[DFT-PBEsol] Ba2MgAgAl4 in C2/m, -1.6% uniaxial strain along [010]: cell volume per atom = 27.2 Å³/atom
[MVS] zirconium disilicide in Cmcm, orthorhombic, uniaxially strained by +2.25% along [100], zero transverse strain: R at 589 nm = 52.25 %, n(589 nm) = 4.015, k (589 nm) = 2.913, n(193 nm) = 1.913, k (193 nm) = 2.843 [experimental value: unstrained ZrSi2 (Cmcm): refractive index 3.544]
[hybrid DFT (HSE06)] PdW in P4/nmm, tetragonal: bulk modulus = 241 GPa
[hybrid DFT (HSE06)] NiCo₈Ir₂ in C2/m, monoclinic (remark: doubtful: it includes the strain energy of another functional's geometry): formation enthalpy = -0.13 eV per atom
[hybrid DFT (HSE06)] SrGe₄Se₄S in Immm, orthorhombic: formation enthalpy = -0.52 eV per atom
[HSE12] Ca2CuF8 in C2/m: total magnetic moment per atom = 0.09 μB per atom
[optPBE-vdW] GaCoRuZr in F4̄3m, cubic: cell volume per atom = 14.9 Å³/atom
[PBEsol+DMFT] LaMnNP in P4/nmm, +1.5% biaxial strain in the (001) plane: largest persistent d-electron local moment in the paramagnet = 0.894 μ_B, largest instantaneous d-shell magnetic moment = 2.062 μ_B, quasiparticle mass enhancement 1/Z = 2.111
[WC] CdHgMg₂Te₄ in P3m1, trigonal: hole conductivity effective mass (directional harmonic mean) = 0.189 m_e
[DFT (r2SCAN)] NbTa₂ZrHfC₅ in Imm2, orthorhombic: cell volume per atom = 11.7 Å³/atom
[LDA (VWN)] TmCsS₂ in R3̄m, rhombohedral, ε_biax = +2% in the (0001) plane: highest spin magnetic moment among all atomic sites = 1.619 μ_B
[HSE06@PBE] Cd₂As₃I in C2/c, monoclinic, +2% (010) biaxial strain, out-of-plane dimension fixed: calculated lowest direct band-gap energy E_dir = 1.679 eV
[DFT-PBEsol] Fe₃CrZr₄ in P4/mmm, tetragonal: ρ_calc = 7.776 g/cm3, average distance from each atom to its closest neighbor = 2.717 Å, cell parameter a = 3.141 Å, c = 12.65 Å, average distance from the Zr site to its 8 nearest neighbors = 2.727 Å
[OFR2] CdAgCsS₂ in P2/c, monoclinic: calculated bandgap energy = 2.08 eV [experimental value: CdAgCsS2 (alloy, I4/mmm): band gap 2.42 eV (diffuse reflectance)]
[HSE06+BSE] C₄H₁₁NO₂Te in Pmn2₁, orthorhombic, P = 1.5 GPa: binding energy of the lowest zero-momentum exciton = 1.048 eV, E_opt (first bright exciton) = 3.116 eV, refractive index at 589 nm including excitonic effects = 1.927
[DFT (LDA)] PbSbAsO₆ in P312, trigonal: calculated lowest direct band-gap energy E_dir = 2.445 eV